Calculated properties

At the r2SCAN+rVV10 level, K₂AuP (Cmcm) shows an average volume per atom of 27.2 Å³ per atom. Experimentally, K2AuP (Cmcm) has a volume of 27.90 Å³/atom (diffraction).

According to r²SCAN, Ti₅S₂ (C2/c) has an average volume per atom of 15.3 Å³ per atom.

At the r²SCAN level, AlB2-type scandium diboride shows an average volume per atom of 10.1 Å³ per atom. Measurements on it find a volume of 10.08 Å³/atom (diffraction).

According to r²SCAN, YSc₂O₄ (Cmcm) has a net spin moment of 0.00 μ_B/atom.

At the the RPA on formation and cohesion (on r2SCAN's orbitals) level, BaSrAl4O8 (P21) shows a compound formation energy from RPA total energies of -3.38 eV atom⁻¹ and an atomisation energy per atom within the random phase approximation (RPA) of 5.95 eV atom⁻¹.

At the diffusion Monte Carlo on cohesion (with LDA's fixed nodes) level, K3OCl (Pnma) shows a cohesive energy E_coh from diffusion quantum Monte Carlo of 2.91 eV atom⁻¹.

At the r²SCAN level, Fe₄Ni₁₅Rh (P4/mmm) shows a mass of S taken up in step 1 relative to initial sample mass of 2.7 %.

According to r²SCAN, BaHg8 (I4/mmm) has a bulk modulus B of 28 GPa.

At the G0W0 from r2SCAN level, BeTe (F-43m) (start: r²SCAN) shows a minimum direct G0W0 band gap (r2SCAN starting point) of 5.06 eV and an E_g,dir − E_g (G0W0 on r2SCAN) of 1.83 eV. When it is measured, the smallest direct gap is 4.1 eV (298 K).

At the AFQMC on cohesion (with the RPA's size correction) level, 3R-AgScO₂ shows an atomisation energy per atom calculated with AFQMC of 5.58 eV atom⁻¹ and a ratio of the correlation contribution to the total cohesive energy of 37 %.

According to r2SCAN+rVV10, the (1 0 0) face of fluoranil (P2₁/c) has a VBM depth below vacuum of 7.46 eV.

According to r2SCAN+U, CaCuO2 (Cmmm) has a shear modulus of elasticity of 40 GPa and a Young's modulus E of 109 GPa.